Calculated properties

Q: What does DFT-HSE06 give for Sr3La(BO3)3 [R-3]?
A: The volume per atom is 14 Å3/atom.

Task: estimate the DFT-r2SCAN result for AlK3O3 [C2/m].
Answer: volume per atom 17 Å3/atom

Task: estimate the r²SCAN+rVV10 result for ZrMg2N2 [P-3m1].
Answer: volume per atom 14 Å3/atom

Q: What does DFT-r2SCAN give for Pd2Zr2Hf [P4/nmm]?
A: The volume per atom is 19 Å3/atom.

Task: estimate the DFT-r2SCAN result for Mg2Ni3O6 [C2/m].
Answer: volume per atom 10 Å3/atom

Q: What does r²SCANh give for Ga26TlAs27 [F-43m]?
A: The volume per atom is 23 Å3/atom.

Q: What does r²SCAN+rVV10 give for ScCsO2 [P63/mmc]?
A: The volume per atom is 16 Å3/atom.

Task: estimate the DFT-r2SCAN result for La2O2Te [Amm2].
Answer: volume per atom 24 Å3/atom
As measured, La2O2Te (I4/mmm) has a volume of 22.13 Å³/atom (diffraction).

Q: What does r²SCAN+rVV10 give for Hg2GeTe2Se2 [C2]?
A: The volume per atom is 30 Å3/atom.

Task: estimate the DFT-r2SCAN result for SnZr3O8 [P-43m].
Answer: volume per atom 11 Å3/atom

Task: estimate the DFT-r2SCAN result for CuPt8Ni3 [C2/m].
Answer: volume per atom 14 Å3/atom

Task: estimate the r²SCAN+rVV10 result for KAgSe [P4/nmm].
Answer: volume per atom 25 Å3/atom
When it is measured, the volume is 25.84 Å³/atom (diffraction).